Simulation summary

1. MgCd3O4 in Pmmm, +1.5% biaxial strain in the (001) plane: PET-OMat-S (machine-learned potential) volume 13.0 Å3/atom
2. CH4N2O in Pnma, no. 62: HSE06+D3 (remark: doubtful: two programs disagree under rVV10) volume 8.2 Å3/atom
3. Co3Pt5 in P4/mmm: EAM (force field) volume 13.4 Å3/atom
4. Eu3SnZnTe5 in R3m, +3% biaxial strain in the (0001) plane: MACE-MPA-0 (machine-learned potential) volume 33.7 Å3/atom
5. O4 V1 W1 in I41md, no. 109, -1.5% uniaxial deformation along [100]: MACE-MPA-0 (machine-learned potential) volume 11.4 Å3/atom
6. Cr2 Pd1 S6 in P-31m, no. 162, under 2 GPa pressure: MS-B86bl volume 17.9 Å3/atom
7. A15 Nb3Si, (111)-plane biaxial strain: +1.2%: PBEsol volume 16.3 Å3/atom; vs measured: unstrained Nb3Si (Pm-3m): volume = 18.79 Å³/atom (diffraction)
8. NaBrF6 in R-3m: PBEsol+D3(BJ) volume 14.8 Å3/atom
9. F6 Rh1 Sb1 in R-3, no. 148: SevenNet-l3i5 (machine-learned potential) volume 15.7 Å3/atom
10. C10H9N3 in P-1, no. 2, under 1 GPa pressure: PET-OMAD-S+D3(BJ) (machine-learned potential) volume 8.7 Å3/atom; vs measured: C10H9N3 (P-1) at ambient pressure: volume = 10.40 Å³/atom (200 K, diffraction)
11. ZnAl2O4 spinel in Fd-3m, +2.4% biaxial strain in the (111) plane: rigid-ion Morse (force field) volume 9.6 Å3/atom; vs measured: unstrained ZnAl2O4 (Fd-3m): volume = 9.44 Å³/atom (diffraction)
12. Ca6 P5 Sb1 in P31m, no. 157: PET-OMat-S (machine-learned potential) volume 25.8 Å3/atom
13. stannite-type Ag2ZnGeS4: BEEF-vdW volume 22.6 Å3/atom
14. MnRhCoSi in F-43m: r2SCAN volume 12.2 Å3/atom
15. FeIn2SnO6 in R3: SevenNet-l3i5 (machine-learned potential) volume 12.7 Å3/atom
16. Ag1 Al5 Cu1 Ir1 in P3m1, no. 156: MACE-MPA-0 (machine-learned potential) volume 15.8 Å3/atom